DFT results

| Formula | Symmetry | System | Functional | Remark | Result | observed |
|---|---|---|---|---|---|---|
| vacancy-ordered double perovskite Rb2HfCl6 | Fm-3m | - | HSE06 | - | lattice constant a 10.37 Å; density 3.353 g/cm³; mean distance to the nearest neighbour 2.723 Å; shortest distance between two atoms 2.453 Å | - |
| MnPd2In | Fm-3m | Ni substituting for Mn, 1 in 8 | r²SCAN | - | lattice constant a 6.355 Å; mean distance from the doped site to its 8 nearest neighbours 2.728 Å; change in volume per atom -0.958 % | - |
| Zn6AuPd2 | P-62m, hexagonal | - | r²SCAN | - | lattice constant a 7.402 Å; lattice constant c 2.792 Å; density 10.05 g/cm³; mean distance to the nearest neighbour 2.629 Å; shortest distance between two atoms 2.568 Å | - |
| CaNa2GeCl6 | R3, rhombohedral | Br atom occupying a Cl lattice site (site 1 of 2), 1 of 24 replaced | HSE06 | - | lattice constant a 6.994 Å; lattice constant c 18.68 Å; mean distance from the doped site to its 4 nearest neighbours 2.886 Å; change in volume per atom 0.689 % | - |
| 6H-TiBaO3 | - | H atom occupying an O lattice site (site 1 of 2), 1 of 18 replaced | r²SCAN | - | lattice constant a 5.733 Å; lattice constant c 14.00 Å; mean distance from the doped site to its 2 nearest neighbours 2.133 Å; change in volume per atom 0.582 % | - |
| Mn3Cs2Te4 | Ibam, orthorhombic | Bi atom occupying a Te lattice site, 1 of 16 replaced | r²SCAN | not the ground state | lattice constant a 6.625 Å; lattice constant b 13.03 Å; lattice constant c 15.55 Å; mean distance from the doped site to its 3 nearest neighbours 2.815 Å; change in volume per atom -0.158 % | - |
| HfYBa2O6 | Fm-3m, cubic | - | r²SCAN | - | lattice constant a 8.593 Å | - |
| Mn3Sn | P63/mmc | Y substituting for Sn, 1 in 6 | PBEsol | - | lattice constant a 5.431 Å; lattice constant c 4.250 Å; mean distance from the doped site to its 12 nearest neighbours 2.810 Å; change in volume per atom 2.484 % | - |
| Ta5HfC6 | P-3m1, trigonal | Sc atom occupying a Hf lattice site, 1 of 4 replaced | r²SCAN | - | lattice constant a 3.174 Å; lattice constant c 15.54 Å; mean distance from the doped site to its 6 nearest neighbours 2.301 Å; change in volume per atom -0.065 % | - |
| A15 Mo3Ge | Pm-3n | Rh substituting for Mo, 1 in 24 | r²SCAN | - | lattice constant a 4.932 Å; mean distance from the doped site to its 14 nearest neighbours 2.872 Å; change in volume per atom -0.140 % | - |
| Cu3Au-type InPt3 | - | As atom occupying an In lattice site, As doping level: 25% | r²SCAN | - | lattice constant a 4.001 Å; mean distance from the doped site to its 12 nearest neighbours 2.821 Å; change in volume per atom -0.973 % | - |
| Au8Ni | I4/mmm, tetragonal | - | PBEsol | - | lattice constant a 8.570 Å; lattice constant c 3.993 Å; density 18.51 g/cm³; mean distance to the nearest neighbour 2.794 Å; shortest distance between two atoms 2.772 Å | - |
| Mo3Ta | P4/mmm, tetragonal | vanadium atom occupying a Mo lattice site (site 1 of 4), 1 of 24 replaced | r²SCAN | - | lattice constant a 3.175 Å; lattice constant c 12.77 Å; mean distance from the doped site to its 8 nearest neighbours 2.756 Å; change in volume per atom -0.427 % | - |
| ErNi2P2 | I4/mmm | Zn substituting for Ni, 25% Zn | PBEsol | - | lattice constant a 3.835 Å; lattice constant c 9.548 Å; mean distance from the doped site to its 4 nearest neighbours 2.349 Å; change in volume per atom 4.011 % | - |
| RuLiO3 | R-3c, rhombohedral | Ca atom occupying a Li lattice site, 1 of 8 replaced | r²SCAN | - | lattice constant a 5.129 Å; lattice constant c 13.00 Å; change in volume per atom 2.724 % | - |
| NiCoZr3Si3 | Amm2, orthorhombic | Au atom occupying a Ni lattice site, 1 of 6 replaced | r²SCAN | - | lattice constant a 12.95 Å; lattice constant b 3.846 Å; lattice constant c 10.06 Å; mean distance from the doped site to its 4 nearest neighbours 2.476 Å; change in volume per atom 1.038 % | - |
| ordered Ga0.75Al0.25N | Pmm2, orthorhombic | C atom occupying a N lattice site (next to 1 Al and 3 Ga), 1 of 16 replaced | r²SCAN | - | lattice constant a 3.178 Å; lattice constant b 6.347 Å; lattice constant c 4.455 Å; mean distance from the doped site to its 4 nearest neighbours 1.980 Å; change in volume per atom 0.914 % | - |
| Ni4Pt3Co2 | C2/m, monoclinic | - | r²SCAN | - | lattice constant a 11.03 Å; lattice constant b 3.594 Å; lattice constant c 5.900 Å | - |
| In4Pt3 | R-3m, rhombohedral | - | r²SCAN | - | lattice constant a 4.203 Å; lattice constant c 28.91 Å | - |
| orthorhombic MgSiN2 | Pna21 | B substituting for Si, 1 in 8 | r²SCAN | - | lattice constant a 5.239 Å; lattice constant b 6.423 Å; lattice constant c 4.943 Å; mean distance from the doped site to its 4 nearest neighbours 1.611 Å; change in volume per atom -1.920 % | - |
| Nb3CaBa4O12 | Im-3m, cubic | - | r²SCAN | - | lattice constant a 8.331 Å | - |
| NaKPH | P3m1, trigonal | - | HSE06 | - | lattice constant a 4.974 Å; lattice constant c 4.343 Å; density 1.679 g/cm³; mean distance to the nearest neighbour 2.183 Å; shortest distance between two atoms 1.443 Å | - |
| orthorhombic ZrCaO3 | - | - | PBEsol | - | lattice constant a 5.751 Å; lattice constant b 7.981 Å; lattice constant c 5.558 Å | a = 5.759, b = 8.007, c = 5.583 Å (diffraction, on the paper's own axes) |
| ordered In0.5Ga0.375Al0.125N | Cmm2, orthorhombic | Pb atom occupying an In lattice site (site 3 of 3), 1 of 8 replaced | r²SCAN | - | lattice constant a 6.699 Å; lattice constant b 6.738 Å; lattice constant c 9.509 Å; mean distance from the doped site to its 4 nearest neighbours 2.227 Å; change in volume per atom 1.481 % | - |
| Ti3ZrHf2N6 | P3m1, trigonal | vanadium atom occupying a Hf lattice site (site 2 of 2), 1 of 8 replaced | r²SCAN | - | lattice constant a 3.036 Å; lattice constant c 15.84 Å; mean distance from the doped site to its 6 nearest neighbours 2.178 Å; change in volume per atom -1.204 % | - |
| Ca2GeS4 | Ama2, orthorhombic | Sn atom occupying a Ge lattice site, 1 of 4 replaced | r²SCAN | - | lattice constant a 9.602 Å; lattice constant b 9.974 Å; lattice constant c 6.915 Å; mean distance from the doped site to its 4 nearest neighbours 2.388 Å; change in volume per atom 1.652 % | - |
| InKCl3 | R-3, rhombohedral | Pb atom occupying an In lattice site (site 2 of 2), Pb doping level: 25% | r²SCAN | - | lattice constant a 7.789 Å; mean distance from the doped site to its 6 nearest neighbours 2.913 Å; change in volume per atom -0.106 % | - |
| AuBaP | P63/mmc, hexagonal | Sn atom occupying a P lattice site, Sn doping level: 12.5% | r²SCAN | - | lattice constant a 4.455 Å; lattice constant c 9.269 Å; mean distance from the doped site to its 3 nearest neighbours 2.706 Å; change in volume per atom 2.973 % | - |
| PbSrSSe | R3m, rhombohedral | - | HSE06 | - | lattice constant a 4.326 Å; lattice constant c 21.27 Å; density 5.867 g/cm³; mean distance to the nearest neighbour 3.031 Å; mean distance from Se to its 6 nearest neighbours 3.100 Å | - |
| ordered Sn0.25Ge0.3125Si0.4375 | Cm, monoclinic | - | r²SCAN | - | lattice constant a 27.82 Å; lattice constant b 4.081 Å; lattice constant c 7.090 Å | - |
| Al2NiPt3 | C2/m, monoclinic | Ag atom occupying a Pt lattice site (next to 6 Al, 2 Ni and 4 Pt), 1 of 18 replaced | r²SCAN | - | lattice constant a 3.905 Å; lattice constant b 11.83 Å; lattice constant c 3.587 Å; mean distance from the doped site to its 12 nearest neighbours 2.739 Å; change in volume per atom 0.531 % | - |
| In2Pt8P | Cmmm, orthorhombic | Ag atom occupying an In lattice site, 1 of 6 replaced | r²SCAN | - | lattice constant a 5.602 Å; lattice constant b 5.604 Å; lattice constant c 11.12 Å; mean distance from the doped site to its 12 nearest neighbours 2.845 Å; change in volume per atom -0.325 % | - |